formula	space group	system	theory	remark	result	experiment
B-Ta2O5	-	under uniaxial strain of +1.5% in the [100] direction	HSE06	-	calculated direct gap Eg,dir 4.744 eV; E_strain 2.174 meV atom⁻¹; uniaxial stress σ (positive in tension) 4.056 GPa	unstrained Ta2O5 (Amm2): band gap 4.0 eV (powder, diffuse reflectance)
CrRuP	No. 62	+0.8% (001) biaxial strain	HSE06	-	calculated direct gap Eg,dir 0.482 eV; highest spin moment of any atom 3.344 Bohr magnetons	-
GaSBr	No. 38	-	rev-vdW-DF2	-	calculated direct gap Eg,dir 1.892 eV	-
chalcopyrite CuAlSe2	I-42d	-	HSE06	-	calculated direct gap Eg,dir 2.303 eV; hole effective mass mh* harmonically averaged over directions 0.477 m0	band gap 2.67 eV (chalcopyrite)
ordered MgSe0.125Te0.875	No. 42	-1.5% (100) biaxial strain	HSE06	-	calculated direct gap Eg,dir 3.155 eV; hole effective mass mh* harmonically averaged over directions 0.470 m0; E_strain 2.930 meV atom⁻¹; mean biaxial stress (tension positive) -0.946 GPa	-
KNaZn3O4	No. 8	-	optB88-vdW	-	calculated direct gap Eg,dir 1.288 eV	-
Si2CO6	C222	-	HSE06@PBE	-	calculated direct gap Eg,dir 8.129 eV	-
Kr	No. 225	+3% (111) biaxial strain	mBEEF	-	calculated direct gap Eg,dir 7.758 eV	unstrained Kr (solid, Fm-3m): band gap 11.6 eV (single crystal)
Na2ZnSiSe4	No. 121	lattice parameters set to Na2CdSiSe4 values	PBEsol	-	calculated direct gap Eg,dir 1.210 eV	-
PbCdF4	No. 123	at 20 GPa	r2SCAN	-	calculated direct gap Eg,dir 4.491 eV	-
c-BN	-	-	RS-DDH	-	calculated direct gap Eg,dir 11.09 eV; median photon energy of the optical transitions 14.65 eV	BN (hexagonal (layered), P63/mmc): smallest direct gap 6.42 eV (film, 300 K, photocurrent excitation spectroscopy)
Sr4Bi2S	No. 139	-	r2SCAN	-	calculated direct gap Eg,dir 0.851 eV	-
LaMoN3	No. 11	+1% (001) biaxial strain	GAM	-	calculated direct gap Eg,dir 1.433 eV	-
Mg2PbHg4Te7	R3m	-	M06-HF	-	calculated direct gap Eg,dir 5.481 eV	-
kappa-Al2O3	-	-	HSE06	-	calculated direct gap Eg,dir 7.028 eV; median photon energy of the optical transitions 15.12 eV	Al2O3 (α, R-3c): band gap 8.7 eV (single crystal)
CsKSe	P4/nmm	on the lattice of CsTlSe	AM05	-	calculated direct gap Eg,dir 2.102 eV	-
C6Br6	No. 14	+0.75% (100) biaxial strain	r2SCAN50	-	calculated direct gap Eg,dir 6.332 eV	-
Pb3SnS4	No. 15	under uniaxial strain of -1% in the [001] direction	HSE03	-	calculated direct gap Eg,dir 0.283 eV	-
C4H4Cl2	No. 2	-	rVV10	-	calculated direct gap Eg,dir 2.578 eV	-
Sc5AgSe8	I-4	-	HSE06	-	calculated direct gap Eg,dir 1.505 eV; hole effective mass mh* harmonically averaged over directions 0.811 m0	-
ordered ZnSe0.25S0.25Te0.5	No. 39	-	HSE06	-	calculated direct gap Eg,dir 2.168 eV	-
MgZn5Se6	No. 146	lattice parameters set to MgCd5Se6 values	HSE06	-	calculated direct gap Eg,dir 1.765 eV	-
C3H3N3S3	No. 2	-	HSE06+D3(BJ)	-	calculated direct gap Eg,dir 3.150 eV	-
Ag2Al2SeS3	C2	-	HSE06	-	calculated direct gap Eg,dir 2.936 eV	-
Cs2SrTe2O8	R-3m	-	r2SCAN	-	calculated direct gap Eg,dir 3.494 eV	-
PbZrO3	P21/m	-2.4% uniaxial strain along [010]	HSE06	-	calculated direct gap Eg,dir 4.096 eV; E_strain 4.094 meV atom⁻¹; uniaxial stress σ (positive in tension) -3.711 GPa	-
4H-ZnS	P63mc	-	r2SCAN	-	calculated direct gap Eg,dir 2.758 eV	band gap 3.85 eV (4H)
SnGe5SeTe5	No. 8	under uniaxial strain of -3% in the [001] direction	mBJ	-	calculated direct gap Eg,dir 0.590 eV	-
Rb3NbSeTe3	No. 160	-	HSE06	-	calculated direct gap Eg,dir 1.962 eV; hole effective mass mh* harmonically averaged over directions 0.898 m0	-
LaScAl2O6	No. 123	-	PBEsol	-	calculated direct gap Eg,dir 2.503 eV	-
LiNb13O33	C2/m	+1.5% shear strain between [100] and [010]	HSE06	doubtful: the cells may differ in a second way, such as a distortion that only some of them made, so their differences needn't come from the stated change	calculated direct gap Eg,dir 3.762 eV; hole effective mass mh* harmonically averaged over directions 7.375 m0; E_strain 0.001 meV atom⁻¹	-
Ba4Zn2N2AsP	No. 6	-	mBEEF	-	calculated direct gap Eg,dir 1.159 eV	-